{"compound": "Bi2TiO5", "space_group": "Cmc21", "method": "DFT (r2SCAN)", "density [g/cm3]": 7.31, "decomposition energy (negative if stable) [meV per atom]": 14, "cohesive energy per atom [eV atom⁻¹]": 5.00}
{"compound": "strontium orthostannate", "space_group": "P42/ncm", "method": "G₀W₀@r²SCAN", "calculated G0W0 band gap [eV]": 5.32, "measured": "Sr2SnO4 (Cmce): optical gap 4.6 eV (roughly, at an unstated temperature, by optical absorption)"}
{"compound": "RhPd3Si8", "space_group": "Pm-3m", "system": "(111) surface plane", "method": "DFT (r2SCAN)", "WF [eV]": 4.72}
{"compound": "Ag4ZnGa", "space_group": "Pnma", "system": "(111) surface plane", "method": "RPBE", "E_surf [J m⁻²]": 0.63}
{"compound": "SrAlSiN3", "space_group": "Cc", "method": "a fit to the RPA's screening (on r²SCAN's bands)", "screening parameter μ [Å⁻¹]": 1.41}
{"compound": "Sr6Nb2O11", "space_group": "P1", "system": "Lu on Sr's site", "method": "the study of a defect in HSE06 (with r²SCAN's lattice and size correction)", "donor level below the CBM (HSE06) [eV]": 0.73, "deepest defect level from the nearest band edge (HSE06) [eV]": 0.73}
{"compound": "Ba24Zr5WO36", "space_group": "P-3", "system": "(120) surface plane", "method": "DFT (r2SCAN)", "E_surf [J m⁻²]": 0.62}
{"compound": "cubic ruthenium tetroxide", "system": "Mo on the Ru site (Mo_Ru)", "method": "r²SCAN+rVV10, against HSE06's band edges", "donor ionisation energy (E_C − E_D) [eV]": 0.90, "depth of the deepest CTL from the closest band edge [eV]": 0.90}
{"compound": "NaLi2MnO4", "space_group": "Pmn21", "system": "element: Mn", "method": "PBEsol+U+V (U and V by linear response)", "energy gap at the PBEsol+U+V level [eV]": 3.02}
{"compound": "YNbN2", "space_group": "P63/mmc", "system": "(0001) surface", "method": "DFT (r2SCAN)", "WF [eV]": 3.45}
{"compound": "Tl2TeS4", "space_group": "C2/m", "method": "DD-r²SCANH with spin-orbit coupling", "energy by which the lowest direct gap exceeds the band gap with the DD-r2SCANH functional [eV]": 0.45}
{"compound": "RuAuSb6", "space_group": "C2/m", "method": "r²SCAN+rVV10", "rigidity modulus [GPa]": 40, "E [GPa]": 104}